Calculated properties

When HfVO4 (P21/c) is calculated with LAK (remark: doubtful), the electronic density of states near the Fermi level (within about 0.4 eV) is 0.188 states/eV per atom and the spin polarization P close to the Fermi level is 99.85 %. We ran HSE06 on 2H delafossite copper(I) aluminate (-4.5% uniaxial strain along [0001]) and found that its calculated energy band gap is 3.80 eV. We ran HSE06@PBE on WPbSe4 (I4_1/a) and found that its calculated minimum direct energy gap is 1.107 eV. When HfSiC2 (R3m) (+0.5% uniaxial strain along [1-100]) is calculated with PBE, the mean transverse normal strain is -0.107 %. We ran PBE on AlPtMo3Nb3 (R3) (+1% uniaxial strain along [0001]) and found that its mean transverse normal strain is -0.344 %. When Ni3Ta (I4/mmm) (on the lattice of TaPd3) is calculated with PBEsol, the calculated energy band gap is 0.00 eV. We ran LDA on Ni6PtMn (P4/mmm) (remark: doubtful: it includes the strain energy of another functional's geometry) and found that its enthalpy of formation is -0.01 eV atom⁻¹. We ran PET-OMat-S (machine-learned potential) on ordered Ta1.6Nb0.4C (C2/m) (+3% uniaxial strain along [100]) and found that its strain energy Es is 10.52 meV/atom and its uniaxial tensile stress (negative in compression) is 7.560 GPa. When MoTiCSi (R3m) (+2.4% shear strain between [11-20] and [1-100]) is calculated with PET-OMat-S (machine-learned potential), the strain energy Es is 1.387 meV/atom and the shearing stress (τ) is 1.401 GPa. When WGeSi (I4mm) is calculated with PBE, the electronic density of states near the Fermi level (within about 0.2 eV) is 0.179 states/eV per atom and the mean Fermi velocity ⟨vF⟩ is 4.714 10⁵ m/s. When an ultrathin sheet of antimony tritelluride (-1% biaxial strain in its plane) is calculated with LDA, the conduction band minimum below the vacuum level is 4.27 eV. When niobium(IV) carbide (Fm-3m) (on the lattice of HfC) is calculated with PBEsol, the electronic density of states near the Fermi level (within about 0.2 eV) is 0.411 states/eV per atom and the mean Fermi velocity ⟨vF⟩ is 7.445 10⁵ m/s. We ran Stillinger-Weber (force field) on Cd3Zn2Se5 (R3m) (+1.5% biaxial strain in the (11-20) plane) and found that its strain energy Es is 3.867 meV/atom and its direction-averaged in-plane stress σip (positive for tension) is 1.623 GPa. When VGe2Sb (R3m) is calculated with PET-OMAD-S (machine-learned potential), the K0 is 79 GPa. We ran LDA on Nb3MoCo8 (P-4m2) (at 3 GPa) and found that its calculated energy band gap is 0.00 eV. We ran PBEsol on TiCuS2 (R-3m) and found that its calculated density is 4.213 g/cm³, its mean nearest-neighbor separation is 2.205 Å, its unit-cell edge length a is 3.335 Å, its lattice parameter c is 21.55 Å and its average distance from the Ti site to its 6 nearest neighbors is 2.414 Å. We ran PBE on CoGe2TeO6 (Fm-3m) and found that its net magnetic moment μ is 0.30 μB per atom. We ran PET-MAD-S 1.6 (machine-learned potential) on LiCuH2 (P4/mmm) and found that its mean atomic volume is 7.1 Å³ per atom. When ordered GeS0.5Te0.5 (Pm) (+1.6% biaxial strain in the (100) plane, other dimensions held) is calculated with LDA (VWN), the calculated energy band gap is 0.40 eV. When Ga2PCl (P-6m2) is calculated with HSE06@PBE, the calculated minimum direct energy gap is 1.530 eV. In experiments on unstrained MgGeO3 (Pbca), the optical gap is 5.68 eV (polycrystal, 295 K, diffuse reflectance). We ran HSE06@PBE on orthorhombic perovskite magnesium metagermanate (-3% uniaxial strain along [001]) and found that its calculated minimum direct energy gap is 4.873 eV. We ran SevenNet-l3i5 (machine-learned potential) on TiNiIn (Amm2) and found that its minimum optical phonon frequency ω_min at the Γ point (imaginary modes negative) is -60.10 cm-1. When NaGdO2 (I41/amd) (+1% biaxial strain in the (001) plane) is calculated with LDA+U, the maximum local spin moment is 6.861 Bohr magnetons. When ZnAgLa (P-6m2) is calculated with RPBE, the calculated energy band gap is 0.00 eV.